Simulation summary

r2SCAN run on YTl (P4/mmm) finished: mean atomic volume = 26.9 Å³ per atom [experiment: YTl (Pm-3m): volume 26.39 Å³/atom (diffraction)]
r2SCAN run on monoclinic AsCuO₄ (C2/c, no. 15) finished: mean atomic volume = 11.8 Å³ per atom